Computed values

Crystal, Symmetry, Case, Theory, Remark, Result, experimental value
LiAlS₂, "P3m1, no. 156", "+3% biaxial strain in (0001), no Poisson relaxation", PET-OMat-S (machine-learned potential), -, lowest optical-branch frequency at the BZ center (negative for an imaginary mode) 99.17 cm^-1, -
TiGeO₄, "Cmmm, no. 65", +0.8% (001) biaxial strain, PBE, -, elastic strain energy 1.167 meV atom⁻¹; average of the two in-plane principal stresses (tension taken as positive) 2.605 GPa, -
SrCu2Ga, R-3m, -, PBEsol, -, volume per atom 20.3 Å3/atom, volume = 20.96 Å³/atom (diffraction)
zinc-blende SiGe, F-43m, -0.8% biaxial strain in the (001) plane, optB88-vdW, -, calculated minimum direct energy gap 1.448 eV, -
AgBiO₂, "C2/m, no. 12", -, HSE06@PBE, -, calculated energy band gap 2.23 eV, -
Cu3Au-type Pt₃Zn, -, +3% [001] uniaxial strain, AM05, doubtful, ⟨v_F⟩ 4.064 10⁵ m/s, -
CaPd₂As₂, "I4/mmm, no. 139", -, PBE, -, density 6.869 g/cm^3; mean nearest-neighbor separation 2.681 Å; unit-cell edge length a 4.357 Å; cell parameter along the c axis 10.26 Å; mean Ca-site bond distance (CN = 16) 3.344 Å, "a = 4.282, c = 10.088 Å (ThCr2Si2-type, collapsed tetragonal, powder XRD)"
ZrPCl, P3m1, +1.6% biaxial strain in the (0001) plane, PBE+D3(BJ), -, elastic strain energy 4.178 meV atom⁻¹; average of the two in-plane principal stresses (tension taken as positive) 1.867 GPa, -